YZrBi (space group I4/mmm) was studied in DFT-r2SCAN, where its atomic volume equals 26.6 A^3/atom. Within r²SCAN+D4, Mg3Zn3S2Se2Te2 (space group P1) is found to have an atomic volume of 25.0 A^3/atom. Within DFT-PBEsol, HfTi2C3 (space group P-3m1) (at 5 GPa) is found to have an atomic volume of 12.5 A^3/atom. IrCuZn4Si2 (space group P-6m2) was studied in PET-OMAD-S (machine-learned potential), where its atomic volume equals 14.2 A^3/atom. Within r²SCAN+D3(BJ), TiPb2S3Se3 (space group P3m1) is found to have an atomic volume of 24.2 A^3/atom. Experiment gives unstrained SiO2 (P41212) a volume of 14.27 Å³/atom (diffraction). α-cristobalite silica (+0.5% biaxial strain in the (001) plane) was studied in non-SCC DFTB (tight binding), where its atomic volume equals 13.7 A^3/atom. RbO2Cl (space group Cmcm) (+1% biaxial strain in the (001) plane) was studied in SevenNet-0 (machine-learned potential) (remark: doubtful: it relaxed to a cell whose proportions differ from the given one's by over 8%), where its atomic volume equals 22.6 A^3/atom. Al2PN (space group P4/mmm) was studied in TM, where its atomic volume equals 12.3 A^3/atom. TaTi2N3 (space group R32) was studied in MS-B86bl, where its atomic volume equals 10.2 A^3/atom. CsRbNaAlH6 (space group F-43m) (-0.5% biaxial strain in the (001) plane) was studied in DFT-PBEsol, where its atomic volume equals 14.5 A^3/atom. When NaBr (Fm-3m) is measured, the volume is 26.65 Å³/atom (305 K, diffraction). Within SCAN+rVV10, rock-salt NaBr (space group Fm-3m) is found to have an atomic volume of 25.2 A^3/atom. Pb2SnSSe2 (space group P-3m1) was studied in DFT-r2SCAN, where its atomic volume equals 27.8 A^3/atom. strontium hexafluorogermanate (space group Fm-3m) (+2.4% biaxial strain in the (111) plane) was studied in r²SCAN+SOC, where its atomic volume equals 18.7 A^3/atom. Ga8TeSe7 (space group P3m1) (-1.5% uniaxial strain along [11-20]) was studied in r²SCAN+D3(BJ), where its atomic volume equals 25.1 A^3/atom. As measured, CuInS2 (I-42d) has a volume of 21.20 Å³/atom (diffraction). Within DFT (LDA), chalcopyrite copper indium sulfide (space group I-42d) is found to have an atomic volume of 20.1 A^3/atom. SrYAu2Zn2 (space group P-3m1) was studied in DFT (LDA), where its atomic volume equals 21.1 A^3/atom. K2Li2SeTe (space group P4mm) (-1.2% uniaxial strain along [110]) was studied in DFT-PBEsol, where its atomic volume equals 26.3 A^3/atom. Cd2SiSeS3 (space group P1) was studied in DFT-r2SCAN, where its atomic volume equals 24.1 A^3/atom. HfRh2Cu (space group Fm-3m) was studied in DFT-r2SCAN, where its atomic volume equals 14.8 A^3/atom. Within rVV10, PtZr3SSe7 (space group P3m1) is found to have an atomic volume of 24.7 A^3/atom. Within vdW-DF-cx, Rh2In3 (space group P-3m1) (at 16 GPa) is found to have an atomic volume of 17.2 A^3/atom. Within DFT-r2SCAN, Zn2CoNi (space group C2/m) is found to have an atomic volume of 11.9 A^3/atom. Within TM, Sr3AlO (space group Pm-3m) is found to have an atomic volume of 27.3 A^3/atom. Eu4AgAs (space group Cmmm) was studied in r²SCAN+D3(BJ), where its atomic volume equals 30.2 A^3/atom. Ta3Mo2Rh (space group P4/mmm) was studied in PET-MAD-S 1.6 (machine-learned potential), where its atomic volume equals 16.4 A^3/atom. PbHg2MgTe2S2 (space group C2) was studied in PET-MAD-S 1.6 (machine-learned potential), where its atomic volume equals 31.3 A^3/atom. RbMgTlF4 (space group I4mm) was studied in optB88-vdW, where its atomic volume equals 16.8 A^3/atom. LuInB2O6 (space group R-3) was studied in DFT-r2SCAN, where its atomic volume equals 10.9 A^3/atom. Within DFT-PBEsol, W2Si (space group P-3m1) is found to have an atomic volume of 14.7 A^3/atom. Within DFT-r2SCAN, CsBeAs (space group P-6m2) is found to have an atomic volume of 26.5 A^3/atom. Within SevenNet-0 (machine-learned potential), Ba2ZrNbO6 (space group Fm-3m) (at 4 GPa) is found to have an atomic volume of 14.5 A^3/atom. When unstrained KNbO3 (Amm2) is measured, the volume is 12.94 Å³/atom (diffraction). Within DFT-r2SCAN, orthorhombic perovskite potassium niobate (+1.2% biaxial strain in the (001) plane) is found to have an atomic volume of 13.2 A^3/atom.